DFT (PBE) gives orthorhombic ZnSiO3 (space group Ibam) (+1% biaxial strain in the (100) plane) a computed band gap of 3.47 eV.
MACE-MPA-0 (machine-learned potential) predicts that a nanosheet of Bi2Te2Se has a lowest optical phonon at the zone centre (negative if imaginary) of 35.48 cm⁻¹.
GFN1-xTB (tight binding) predicts that trigonal ordered WTiS1.5Se2.5 (space group P3m1) has a density of states within about 0.4 eV of the Fermi level of 0.462 states/eV per atom.
rSCAN predicts that NiSi2 (space group Fm-3m) (+2% biaxial strain in the (111) plane) has a density of states within about 0.2 eV of the Fermi level of 0.281 states/eV per atom, a mean Fermi velocity of 6.622 10⁵ m/s and a mean in-plane stress, positive in tension of 5.647 GPa.
DFT (PBE) predicts that rhombohedral ordered AlP0.75Sb0.25 (space group R3m) has a computed smallest direct gap of 0.622 eV.
EAM (force field) predicts that orthorhombic TiMoCoAl (space group Pmmm) (+1.5% biaxial strain in the (010) plane) (remark: doubtful: it relaxed to a cell whose proportions differ from the given one's by over 8%; without LO-TO splitting) has a highest zone-center phonon of 293 cm⁻¹.
DFT (PBEsol) gives hexagonal LaPt5 (space group P6/mmm) a volume of 18.3 Å³ per atom. When it is measured, the volume is 18.42 Å³/atom (diffraction).
DFT (PBEsol) gives orthorhombic MoPt2Si3 (space group Pmc21) (-2.25% uniaxial strain along [001]) a density of states within about 0.4 eV of the Fermi level of 0.210 states/eV per atom.
MACE-MPA-0 (machine-learned potential) predicts that cubic K2TaAsO6 (space group Fm-3m) has a lowest optical phonon at the zone centre (negative if imaginary) of 179.2 cm⁻¹.
SevenNet-0 (machine-learned potential) predicts that orthorhombic Pb2TiSnO6 (space group Pmm2) (+1% biaxial strain in the (001) plane, other dimensions held) has an energy relative to the unstrained cell of 2.499 meV/atom and a mean in-plane stress, positive in tension of 2.831 GPa.
GFN1-xTB (tight binding) gives tetragonal V2CN (space group P4/mmm) (-2.4% biaxial strain in the (110) plane, other dimensions held) (remark: without LO-TO splitting) a highest zone-center phonon of 567 cm⁻¹.
DFT-LDA gives Nb2MoGeSi5 (space group Cm) a density of states within about 0.2 eV of the Fermi level of 0.270 states/eV per atom.